monoclinic copper diphosphide (space group P21/c); LDA; computed E_g^dir: 0.822 eV
orthorhombic Ge1 Hg1 Se2 (space group Pmn21), +2.4% biaxial strain in the (001) plane, other dimensions held; HSE06; computed E_g^dir: 1.030 eV
tetragonal ordered In0.5Al0.5P (space group P-4m2), +0.5% biaxial strain in the (001) plane; PBE; computed E_g^dir: 1.554 eV [experimental value: In0.5Al0.5P (zincblende random alloy, F-43m): smallest direct gap 2.6 eV (film, low-temperature optical absorption)]
cubic tin zirconium oxide (SnZrO3) (space group Pm-3m); HSE06; computed E_g^dir: 2.683 eV